Calculated properties

CaGa2 (P63/mmc, No. 194) | r2SCAN | ΔH_f: -0.60 eV atom⁻¹; vs experimental value: formation enthalpy -116 kJ/mol (give or take 0.05, at 298 K, by liquid-gallium solution calorimetry)
lithium metaborate (I-42d, No. 122), temperature: 1600 | PET-MAD, by classical dynamics at 300 K | linear expansion coefficient α at 300 K from uMLIP molecular dynamics: 13.7 ×10⁻⁶ K⁻¹
Fe3Co4Ge (P4/mmm) | r2SCAN | ΔH_f: -0.21 eV atom⁻¹
CsRb2P (P63/mmc, No. 194) | r²SCAN+rVV10 | density ρ: 3.34 g/cm3 | energy relative to competing phases: 31 meV atom⁻¹ | E_coh: 1.78 eV atom⁻¹